DFT results

DFT (PBEsol) gives CaCuAsF (P4/nmm) (uniaxial strain ε = +0.5% along [100]) a volume per atom of 16.0 Å^3/atom.

SCAN gives MgCd₃SeTe₃ (P3m1) ((0001) biaxial strain, ε = -3.6%) a computed band-gap energy of 0.79 eV.

r2SCAN meta-GGA gives Cs2RhCl4IBr (I4mm) a formation energy of -1.38 eV per atom.

SevenNet-l3i5 (machine-learned potential) gives NbMoIr₂Co₄ (Cmmm) a Hill shear modulus of 72.70 GPa, a Hill Young's modulus EH of 198.7 GPa, a ν_VRH of 0.366, a longitudinal wave velocity of the polycrystalline aggregate of 5.173 km s⁻¹, a transverse acoustic velocity vT in polycrystalline form of 2.374 km s⁻¹ and a θD from elastic constants of 338.6 K.

MACE-MPA-0 (machine-learned potential) gives Mn₂Co₃Si (P6₃/mmc) a formation energy of -0.20 eV per atom.

PET-OMat-S (machine-learned potential) gives delafossite copper(I) gallium oxide (R-3m) (uniaxial strain ε = +0.75% along [11-20]) a volume per atom of 11.4 Å^3/atom. As measured, unstrained CuGaO2 (R-3m) has a volume of 11.32 Å³/atom (diffraction).

mTASK predicts that vacancy-ordered double perovskite cesium hexabromoplatinate(IV) has a computed band-gap energy of 2.28 eV. Measurements on it find an optical gap of 1.88 eV (powder).

PET-OMat-S (machine-learned potential) gives BeHgZn₃Se₅ (C2) (50% unlike-species pairs, C2 ordering) a Hill shear modulus of 26.11 GPa, a Hill Young's modulus EH of 67.69 GPa, a highest phonon frequency at q = 0 for the cell used in the calculation of 474.5 cm-1, an energy relative to the Imm2 ordering with 40% unlike pairs of 0.369 meV atom⁻¹, a ν_VRH of 0.296 and a longitudinal wave velocity of the polycrystalline aggregate of 3.994 km s⁻¹.

rev-vdW-DF2 gives SbNO₂F₆ (Cmmm) (at 4 GPa) (remark: doubtful: two programs disagree under rev-vdW-DF2) a volume per atom of 11.8 Å^3/atom.

MACE-MPA-0 (machine-learned potential) gives Ti₃Ru₄Ir₂Al₃ (P-3m1) a lowest ω_opt(Γ) (< 0 if imaginary) of 98.82 cm-1.

r2SCAN meta-GGA predicts that Mg₂ZrCu (I4/mmm) has a lattice constant a of 4.450 Å, a unit cell dimension c of 15.42 Å, a ρ of 4.424 g/cm3 and an average nearest-neighbour interatomic distance of 2.828 Å.

r2SCAN meta-GGA predicts that Ta2O5 (C2/m) (at 3 GPa) has a photon energy at which the absorption coefficient reaches 10 μm⁻¹ of 3.684 eV, a R(589 nm) of 16.20 %, a RI at 589 nm of 2.347, an extinction coefficient k at 589 nm of 0.000, a RI at 193 nm of 2.025 and an extinction coefficient k at 193 nm of 1.145. Measurements on Ta2O5 (phase not stated) at ambient pressure find a refractive index of 2.27 (at 488 nm).

r2SCAN+D3(BJ)-ATM predicts that C₄H₆N₄O₃S₂ (P-1) (at 6 GPa) (remark: doubtful) has a hole effective mass (harmonic mean over directions) of 4.037 m_e.

TPSS gives Mg₂Pd₆B (Fm-3m) a computed band-gap energy of 0.00 eV.

DSH gives Ir2SbAsS2 (P21) (+6.75% shear strain between [100] and [010]) a computed band-gap energy of 1.72 eV.

r2SCAN meta-GGA gives AgCdSbS₄ (C2) (ordered I-4 structure) a lattice constant a of 8.491 Å, a lattice constant b of 10.40 Å, a unit cell dimension c of 6.005 Å, a ρ of 4.163 g/cm3 and an average nearest-neighbour interatomic distance of 2.414 Å.